| Formula | Symmetry | System | Functional | Remark | Result | experimental value |
|---|---|---|---|---|---|---|
| 2H delafossite copper indium oxide (11$\bar{2}$0) surface | - | 4.9 Å film | PBE | - | ionization energy 4.36 eV | - |
| Ge1 Hf1 Te4 | Cmc2$_{1}$ | - | rev-vdW-DF2 | - | calculated E$_{gap}$ 0.28 eV | band gap 0.6 eV (UV-vis-NIR absorption) |
| Al | I4/mmm | - | PET-MAD-S 1.6 (machine-learned potential) | - | elastic constant C$_{44}$ 36.90 GPa; Poisson's ratio (Voigt–Reuss–Hill average) 0.335; longitudinal sound velocity v$_{l}$ (polycrystalline) 6.684 km/s; transverse acoustic velocity v$_{T}$ in polycrystalline form 3.333 km/s; Debye characteristic temperature from elastic data 442.5 K | Al (3-layer polytype, Fm-3m): Debye temperature 394 K (calorimetric, Debye curve fitted where Cm = half of 3R); Al (Fm-3m): longitudinal speed of sound 6300 m/s (typical value), transverse speed of sound 3.04 km/s (298 K); Al (phase not stated): Poisson's ratio 0.34 (polycrystal, 73 K, annealed) |
| magnesium phosphide (111) surface | Pn$\bar{3}$m | 13.8 Å film | HSE06@PBE | - | ionization energy 4.62 eV | - |
| Fe2AlO4 spinel | Fd-3m | - | PBEsol | doubtful | N(E) within ~0.4 eV of E$_{F}$ 0.391 states/eV per atom; spin polarization P close to the Fermi level -83.54 % | - |
| Al3 As2 P1 | Imm2 | Te on the P site, 1 in 5 | LAK | doubtful: it includes the strain energy of another functional's geometry | substitutional energy 2.20 eV | - |
| TiPdSi$_{2}$ (titanium palladium silicide) | P2$_{1}$/m | (010) face, 5.3 Å film | PBEsol | - | N(E) within ~0.2 eV of E$_{F}$ 0.654 states/eV per atom | - |
| C | Fd-3m | (110) surface, 20.1 Å film, hydrogen-capped | r2SCAN | - | electron affinity 0.60 eV | - |